DFT results

GGA-PBEsol gives Lu substituting for Sr in BaSr3F8 (space group Pm-3m) (1 in 6) a calculated widest gap in the density of states around E_F of 5.882 eV and a calculated ε(lowest unoccupied) − ε(highest occupied) of 0.000 eV.
WC predicts that a neutral O vacancy in stishovite (SiO2) (space group P42/mnm) (24-atom cell) has a calculated widest gap in the density of states around E_F of 3.436 eV and a calculated ε(lowest unoccupied) − ε(highest occupied) of 3.436 eV. Experiment gives undoped SiO2 (P42/mnm) an optical gap of 8.75 eV (single crystal, 290 K, optical absorption threshold).
LDA predicts that a neutral Zn vacancy in MgCd2ZnO4 (space group Amm2) (32-atom cell) has a calculated widest gap in the density of states around E_F of 0.578 eV and a calculated ε(lowest unoccupied) − ε(highest occupied) of 0.000 eV.
GGA-PBEsol predicts that a substitutional Cl impurity at the O site (site 2 of 2) in tetragonal HfZrGe₂O₈ (space group I4̄) (1-in-16 replacement) has a calculated widest gap in the density of states around E_F of 3.052 eV and a calculated ε(lowest unoccupied) − ε(highest occupied) of 0.000 eV.
GGA-PBE gives alpha-CsHF₂ a calculated widest gap in the density of states around E_F of 6.716 eV and a calculated ε(lowest unoccupied) − ε(highest occupied) of 6.716 eV.
rVV10 predicts that a substitutional Sb impurity at the Te site in monoclinic Ge₄SSe₂Te (space group Pm) (1-in-4 replacement) has a calculated widest gap in the density of states around E_F of 0.377 eV and a calculated ε(lowest unoccupied) − ε(highest occupied) of 0.000 eV.
HSEsol gives trigonal CdIn₂SnO₆ (space group P3̄m1) a calculated widest gap in the density of states around E_F of 0.649 eV and a calculated ε(lowest unoccupied) − ε(highest occupied) of 0.649 eV.
GGA-PBEsol predicts that a neutral As vacancy defect in orthorhombic AlAs (space group Cmc2₁) (-1% biaxial strain in the (101̄0) plane, 32-atom supercell) has a calculated widest gap in the density of states around E_F of 0.538 eV and a calculated ε(lowest unoccupied) − ε(highest occupied) of 0.000 eV. Measurements on undoped AlAs (zincblende, F-43m) find a band gap of 2.15 eV (300 K, indirect).
GGA-PBEsol gives a substitutional Ba impurity at the Rb site in orthorhombic RbCl (space group Cmmm) (doped with 6.25% barium and biaxially strained by -1.2% in the (110) plane) a calculated widest gap in the density of states around E_F of 4.889 eV and a calculated ε(lowest unoccupied) − ε(highest occupied) of 0.000 eV. Experimentally, undoped RbCl (rocksalt, Fm-3m) has a band gap of 8.2 eV (80 K, direct, Γ15(3/2)-Γ1 interband threshold, optical absorption).
HSE predicts that a substitutional Cl impurity at the S site in rhombohedral Al₂CS (space group R3m) (1-in-7 replacement) has a calculated widest gap in the density of states around E_F of 1.505 eV and a calculated ε(lowest unoccupied) − ε(highest occupied) of 0.000 eV.
HSE06@PBE gives AlGa2P2As (space group Imm2) a calculated widest gap in the density of states around E_F of 2.187 eV and a calculated ε(lowest unoccupied) − ε(highest occupied) of 2.187 eV.
r²SCAN predicts that a neutral Sr-on-Ba antisite in SrBaH4 (space group P4/mmm) (24-atom cell) has a calculated widest gap in the density of states around E_F of 1.136 eV and a calculated ε(lowest unoccupied) − ε(highest occupied) of 1.136 eV.
PBE0@PBE gives alpha-Si3N4 (space group P31c) a calculated widest gap in the density of states around E_F of 6.801 eV and a calculated ε(lowest unoccupied) − ε(highest occupied) of 6.801 eV. In the lab, it shows an optical gap of 5.6 eV (powder, diffuse reflectance edge).
HSE predicts that a 2D form of BiSbSeTe₂ has a calculated widest gap in the density of states around E_F of 1.053 eV and a calculated ε(lowest unoccupied) − ε(highest occupied) of 1.053 eV.
GGA-PBE predicts that N substituting for O (site 1 of 5) in Mg2B2O5 (space group P-1) (5% N) has a calculated widest gap in the density of states around E_F of 3.360 eV and a calculated ε(lowest unoccupied) − ε(highest occupied) of 1.249 eV.
HSE predicts that a neutral Ba vacancy defect (site 1 of 3) in monoclinic Ba₅SrO₆ (space group C2/m) (24-site supercell) has a calculated widest gap in the density of states around E_F of 3.352 eV, a calculated ε(lowest unoccupied) − ε(highest occupied) of 0.255 eV, a net magnetic moment of the simulation cell (spin only) of 2 μ_B and a largest on-site spin moment of 0.440 μ_B.
HSE06@PBE gives AlBN2 (space group P-4m2) a calculated widest gap in the density of states around E_F of 4.444 eV and a calculated ε(lowest unoccupied) − ε(highest occupied) of 4.444 eV.
HSE gives monoclinic SiGe₅N₈ (space group Pm) a calculated widest gap in the density of states around E_F of 4.099 eV and a calculated ε(lowest unoccupied) − ε(highest occupied) of 4.099 eV.
HSE06@PBE gives ZrSiC2 (space group R3m) a calculated widest gap in the density of states around E_F of 1.830 eV and a calculated ε(lowest unoccupied) − ε(highest occupied) of 1.830 eV.
LDA predicts that a 2D form of Bi₂Sb₂SeTe₅ has a calculated widest gap in the density of states around E_F of 0.642 eV and a calculated ε(lowest unoccupied) − ε(highest occupied) of 0.642 eV.
r²SCAN gives a neutral Fe vacancy defect in hexagonal Fe₂Se₃O₉ (space group P6₃/m) (28-site supercell) (remark: not the ground state) a calculated widest gap in the density of states around E_F of 0.432 eV and a calculated ε(lowest unoccupied) − ε(highest occupied) of 0.000 eV.
GGA-PBE gives a neutral Si-on-Os antisite in FeSi-type OsSi (space group P2₁3) (32-site supercell) (remark: doubtful: the moment doesn't fit the electron count, so bands are partly filled on this k-mesh) a calculated widest gap in the density of states around E_F of 0.262 eV and a calculated ε(lowest unoccupied) − ε(highest occupied) of 0.000 eV. When undoped OsSi (cubic FeSi type, P213) is measured, the band gap is 0.34 eV (300 K).
GGA-PBEsol gives a substitutional N impurity at the O site in hexagonal LiIO₃ (space group P6₃) (16.7% N-doped) a calculated widest gap in the density of states around E_F of 1.949 eV and a calculated ε(lowest unoccupied) − ε(highest occupied) of 0.191 eV. Experiment gives undoped LiIO3 (P63) a band gap of 4.0 eV (298 K).
HSE predicts that Cd5S3SeTe (space group Cm) has a calculated widest gap in the density of states around E_F of 0.668 eV and a calculated ε(lowest unoccupied) − ε(highest occupied) of 0.668 eV.